tetragonal ScZrRuCo (P4mm, #99) by HSE06 hybrid DFT => density of states N(E) averaged over approximately EF ± 0.4 eV 0.311 states/eV per atom
cubic NiCo3 (Pm-3m, #221) by r2SCAN meta-GGA => mass per unit volume 9.142 g/cm^3, mean distance to the closest neighbouring atom 2.473 Å, cell parameter a 3.497 Å, mean bond length between the Ni site and its 12 nearest neighbours 2.473 Å
tetragonal AgScGeS4 (I-4, #82) by r2SCAN meta-GGA => reciprocal of the direction-averaged inverse hole effective mass 2.021 m_e
monoclinic Rb2LaBiSe4 (P2/m, #10) by PET-MAD-S 1.6 (machine-learned potential) => atomic volume 33.3 Å3/atom
B31 NiSi, (100) plane strained biaxially by -1% by GGA-PBEsol => atomic volume 11.7 Å3/atom; vs observed: unstrained NiSi (Pnma): volume 12.15 Å³/atom (diffraction)
orthorhombic GeO2 (Pna21, #33) by AM05 => atomic volume 15.5 Å3/atom; vs observed: GeO2 (P42/mnm): volume 9.22 Å³/atom (diffraction)
rhombohedral Rb2FeRuO6 (R3m, #160) by r2SCAN meta-GGA (remark: doubtful: the cell and its end members may not have kept one structure) => ΔH_mix relative to RbRuO3 (R-3m) and RbFeO3 (R-3m) -59.85 meV/atom
cubic Mg3ZnO4 (Pm-3m, #221), at a pressure of 20 GPa by HSE06 hybrid DFT => atomic volume 8.6 Å3/atom
cubic MnIn (Pm-3m, #221) by v2-sregTM (remark: not the ground state) => calculated bandgap 0.00 eV
beta-Si3N4 (P63/m, #176), ε_[0001] = +2%, uniaxial by mBJ => calculated bandgap 5.37 eV; vs observed: unstrained Si3N4 (amorphous): band gap 5.0 eV (approximate value)
cubic Nb6MoPt (Pm-3, #200) by PET-OMat-S (machine-learned potential) => longitudinal sound velocity vl (polycrystalline) 5.216 km s⁻¹, isotropic aggregate VS 2.463 km s⁻¹, Debye temperature ΘD from the average sound velocity 316.1 K
Sc2SiTe (R-3m), -1% biaxial strain in the (10-10) plane by PET-OMat-S (machine-learned potential) (remark: without LO-TO splitting) => highest-frequency Γ mode without LO–TO splitting 309 1/cm
hexagonal LaIr3Pt2 (P6/mmm, #191) by r²SCAN+rVV10 => atomic volume 18.0 Å3/atom
AlSnO3 (P-31m) by r2SCAN meta-GGA => mass per unit volume 4.659 g/cm^3, mean distance to the closest neighbouring atom 1.912 Å, cell parameter a 4.969 Å, cell parameter along the c axis 6.458 Å, mean bond length between the Sn site and its 3 nearest neighbours 1.973 Å
In5AlN3P3 (P3m1), +5.4% shear strain between [0001] and [1-100] by r2SCAN meta-GGA => lowest optical phonon frequency at Γ (imaginary shown as negative) 35.30 1/cm
monoclinic TiHfTaGe6 (P2, #3) by SevenNet-0 (machine-learned potential) => polycrystalline shear modulus in the Voigt-Reuss-Hill approximation 46.43 GPa, isotropic Young's modulus in the Voigt–Reuss–Hill (VRH) scheme 123.3 GPa, ω_max(Γ) of the simulation cell 231.1 1/cm, ΔH_mix relative to TiTa2Ge6 (C222) and TiHf2Ge6 (C222) 0.988 meV/atom, ν_VRH 0.328, longitudinal sound velocity vl (polycrystalline) 4.412 km s⁻¹
monoclinic Cd3Zn2STe4 (Cm, #8) by PET-MAD-S 1.6 (machine-learned potential) => lowest optical phonon frequency at Γ (imaginary shown as negative) 31.01 1/cm
SrGa2O4 (Pnma), on the lattice of SrAl2O4 by RS-DDH => calculated bandgap 6.40 eV; vs observed: unstrained SrGa2O4 (phase not stated): optical gap 4.7 eV (optical absorption)
MgTi2Ir3 (P4/mmm) by GGA-PBEsol => elastic tensor component C33 215.5 GPa, elastic tensor component C44 102.4 GPa, ν_VRH 0.286, longitudinal sound velocity vl (polycrystalline) 4.821 km s⁻¹, isotropic aggregate VS 2.638 km s⁻¹, Debye temperature ΘD from the average sound velocity 356.8 K
monoclinic TaTi2Mo3Al2 (C2, #5) by GGA-PBEsol => Debye temperature ΘD from the average sound velocity 387.6 K
cubic MgSrRh4 (F-43m, #216) by PET-OMAD-S (machine-learned potential) => atomic volume 17.0 Å3/atom
tetragonal Mn2FeZn (P4/mmm, #123) by HSE06 hybrid DFT (remark: doubtful: it relaxed to a cell whose proportions differ from the given one's by over 8%; without LO-TO splitting) => highest-frequency Γ mode without LO–TO splitting 243 1/cm
orthorhombic TiMo2Si6 (C222, #21) by DFT-LDA (remark: doubtful: it includes the strain energy of another functional's geometry) => formation enthalpy -0.60 eV/atom
inverse Heusler Fe2NiGa by PET-OMat-S (machine-learned potential) => lowest optical phonon frequency at Γ (imaginary shown as negative) 207.9 1/cm
orthorhombic TiTaMoAl (Pmmm, #47) by r2SCAN meta-GGA => formation enthalpy -0.22 eV/atom
MnNi3Ga2 (P-3m1), +1.5% biaxial strain in the (0001) plane, other dimensions held by GGA-PBEsol (remark: without LO-TO splitting) => highest-frequency Γ mode without LO–TO splitting 254 1/cm
h-BN, ε_[11-20] = +1%, uniaxial by r²SCAN+rVV10 => lowest optical phonon frequency at Γ (imaginary shown as negative) 53.07 1/cm, 300 K lattice thermal conductivity (LTC) transverse to the c axis 433.3 W/mK; vs observed: unstrained BN (h-BN, P63/mmc): thermal conductivity 602 W/(m K) (in the basal plane, 298 K, trilayer, uncertainty 247)
cubic Cu2As (Fm-3m, #225) by DFT-LDA => density of states N(E) averaged over approximately EF ± 0.2 eV 0.369 states/eV per atom, average vF 8.371 10⁵ m/s
rhombohedral Cd5Zn3Se4Te4 (R3m, #160) by Stillinger-Weber (force field) => elastic tensor component C44 21.28 GPa, ν_VRH 0.303, longitudinal sound velocity vl (polycrystalline) 3.762 km s⁻¹, isotropic aggregate VS 2.000 km s⁻¹, Debye temperature ΘD from the average sound velocity 217.8 K
orthorhombic Sr3PbO4 (Amm2, #38) by rVV10 => reciprocal of the direction-averaged inverse hole effective mass 0.218 m_e, ω_max(Γ) of the simulation cell 281.2 1/cm
monoclinic SrMg5Te6 (C2/m, #12) by HSE06 hybrid DFT => calculated bandgap 1.59 eV
monoclinic Sr2Sb2O2S3 (C2/m, #12) by HSE06 hybrid DFT => formation enthalpy -1.58 eV/atom